wolframite-type NiWO4, +2% biaxial strain in the (001) plane
functional: r2SCAN+rVV10
remark: not the ground state
largest local spin magnetic moment μ_spin: 1.683 μ_B
elastic strain energy: 7.641 meV atom⁻¹
direction-averaged in-plane stress σ_ip (positive for tension): 5.663 GPa
experimental value: unstrained NiWO4 (P2/c): ordered moment 2.25 μB (single crystal, for Ni, single-crystal neutron diffraction)

TaMn2S6 [C2/m, No. 12]
functional: HSE12
largest local spin magnetic moment μ_spin: 3.595 μ_B

CdMn4Se4Te [Cm, No. 8]
functional: TASK
remark: not the ground state
largest local spin magnetic moment μ_spin: 4.559 μ_B

Ba2LaRuO6 [R-3, No. 148], -1% uniaxial strain along [0001]
functional: HSE06
remark: not the ground state
largest local spin magnetic moment μ_spin: 1.884 μ_B
elastic strain energy: 0.552 meV atom⁻¹
uniaxial stress σ (positive in tension): -1.171 GPa
experimental value: unstrained Ba2LaRuO6 (P-1): ordered moment 1.96 μB (powder, for Ru, neutron diffraction)

NdInO [P4/nmm, No. 129]
functional: PBEsol
largest local spin magnetic moment μ_spin: 2.963 μ_B
density of states within about 0.4 eV of the Fermi energy: 2.143 states/eV per atom
spin polarisation near the Fermi level: 81.85 %

MgMn2Se2Te [Imm2, No. 44]
functional: LDA
remark: not the ground state
largest local spin magnetic moment μ_spin: 4.293 μ_B

cubic MnZrF6 [Fm-3m, No. 225], +1% biaxial strain in the (001) plane
functional: r2SCAN+rVV10
largest local spin magnetic moment μ_spin: 4.426 μ_B
elastic strain energy: 2.097 meV atom⁻¹
direction-averaged in-plane stress σ_ip (positive for tension): 1.875 GPa

SrCoS2O8 [C2/m], on the lattice of BaCoS2O8
functional: HISS
largest local spin magnetic moment μ_spin: 2.734 μ_B

CoSiSO2 [Pmc2_1, No. 26], at 4 GPa
functional: HISS
largest local spin magnetic moment μ_spin: 0.986 μ_B

Sr2CoZnO2Se2 [P3m1], -0.5% uniaxial strain along [11-20]
functional: v2-sregTM
remark: not the ground state
largest local spin magnetic moment μ_spin: 2.439 μ_B

VTiTaO6 [P4_2nm, No. 102]
functional: r2SCAN+rVV10
largest local spin magnetic moment μ_spin: 1.577 μ_B

CuC4N2H4Cl2 [C2/m], at 1.5 GPa
functional: r2SCAN+D4
largest local spin magnetic moment μ_spin: 0.608 μ_B